| formula | space group | system | method | result | experimental value |
|---|---|---|---|---|---|
| AlB2-type B₂Sc | P6/mmm, No. 191 | tin at the scandium position, 1/8 substitution | LDA | density of states within about 0.4 eV of the Fermi level 0.308 states/eV per atom | - |
| CoGe₂Hf | P4/nmm, No. 129 | scandium at the hafnium position, 1/8 substitution | r²SCAN+SOC | density of states within about 0.4 eV of the Fermi level 0.468 states/eV per atom | - |
| AsCu₃S₄ | P-43m, No. 215 | lithium at the arsenic position, 1/8 substitution | HSE12s | density of states within about 0.4 eV of the Fermi level 0.331 states/eV per atom | - |
| Pt₂W | Immm, No. 71 | tin at the platinum position, 1/18 substitution | LDA | density of states within about 0.4 eV of the Fermi level 0.559 states/eV per atom | - |
| InNTi₃ | C2/m, No. 12 | lead at the indium position, 1/6 substitution | GGA-PBEsol | density of states within about 0.4 eV of the Fermi level 0.686 states/eV per atom | - |
| Hf₂IrTa | P4/mmm, No. 123 | platinum at the iridium position, 1/8 substitution | r²SCAN | density of states within about 0.4 eV of the Fermi level 0.783 states/eV per atom | - |
| Pt2Al | Pnma | Sn substituting for Al, 1 in 8 | HSE | density of states within about 0.4 eV of the Fermi level 0.271 states/eV per atom | - |
| Cr₂GaSe₈V₂ | Imm2, No. 44 | neutral vacant selenium site (next to 2 Cr and 1 V), cell size N_atoms = 26 | HSE | density of states within about 0.4 eV of the Fermi level 0.036 states/eV per atom; spin polarisation near the Fermi level 97.59 %; net spin moment of the cell 20 μB; largest spin moment on one atom 3.391 μB | - |
| CuAl2-type AgIn₂ | - | - | HSE | density of states within about 0.4 eV of the Fermi level 0.342 states/eV per atom | - |
| CoGeMn | Cmcm, No. 63 | - | r²SCAN | density of states within about 0.4 eV of the Fermi level 0.458 states/eV per atom; spin polarisation near the Fermi level -10.23 %; largest spin moment on one atom 3.608 μB | CoGeMn (hexagonal Ni2In-type, P63/mmc): ordered moment 2.4 μB (for Mn, NMR) |
| Mo₁₃Nb₃ | Pm-3m, No. 221 | - | LDA | density of states within about 0.4 eV of the Fermi level 0.526 states/eV per atom | - |
| Zr5P2Se4 | C2/m | - | LDA | density of states within about 0.4 eV of the Fermi level 0.376 states/eV per atom | - |
| MoS₈Ta₂V | Pmm2, No. 25 | - | rVV10 | density of states within about 0.4 eV of the Fermi level 0.454 states/eV per atom; spin polarisation near the Fermi level -11.34 %; largest spin moment on one atom 1.094 μB | - |
| Nb₅Se₄ | I4/m, No. 87 | rhenium at the niobium position (7-fold site), 1/15 substitution | WC | density of states within about 0.4 eV of the Fermi level 0.586 states/eV per atom | - |
| C₂Ga₂TaTi₃ | P3m1, No. 156 | silicon at the carbon position (next to 6 Ti), 1/8 substitution | GGA-PBEsol | density of states within about 0.4 eV of the Fermi level 0.388 states/eV per atom | - |
| Co₂Se₃Ti | P2₁/m, No. 11 | neutral lithium at an interstitial site, cell size N_atoms = 24 | rVV10 | density of states within about 0.4 eV of the Fermi level 0.830 states/eV per atom; spin polarisation near the Fermi level -17.12 %; net spin moment of the cell 8.834 μB; largest spin moment on one atom 1.303 μB | - |